At the r2SCAN+rVV10 level, ZrNbS3Te (space group P3m1, trigonal) (remark: without LO-TO splitting) shows a highest optical phonon frequency at Γ of 361 cm-1.

According to r²SCAN, ScInNb2O8 (space group P2, monoclinic) has an avg. distance from In to its 6 NNs of 2.169 Å and an avg. distance from Sc to its 6 NNs of 2.135 Å.

According to DFT-LDA, Ag3AuO2 (space group R-3m, rhombohedral) (remark: doubtful: it relaxed to a cell whose proportions differ from the given one's by over 8%) has a direction-averaged hole mass mh (harmonic mean) of 0.371 m0.

According to SCAN+rVV10, Ge5Se4Te (space group Immm) (remark: doubtful: it includes the strain energy of another functional's geometry) has a formation enthalpy of -0.14 eV/atom.

At the r²SCAN level, NaCd2GaSe3S (space group Cm, monoclinic) shows a lattice parameter along the a axis of 8.920 Å, a b of 8.835 Å, a lattice parameter c of 6.982 Å, a density of 4.537 g cm⁻³, an average distance from each atom to its closest neighbor of 2.454 Å and a lattice parameter β (conventional cell) of 128.7 °.

At the r2SCAN+D3(BJ) level, InGaS2 (space group R3m, rhombohedral) (-1% axial strain in the [0001] direction) (remark: without LO-TO splitting) shows a highest optical phonon frequency at Γ of 340 cm-1.

According to HSE, CdZn3S4 (space group Amm2, orthorhombic) (+1.6% biaxial strain in (001), no Poisson relaxation) has a theoretical direct gap Eg,dir of 2.733 eV. Experimentally, Cd0.25Zn0.75S (alloy, P63mc) has a band gap of 3.2 eV (film, optical absorption).

At the optB86b-vdW level, ScSnSbTe4 (space group R3m, rhombohedral) shows a me* of 0.22 m0.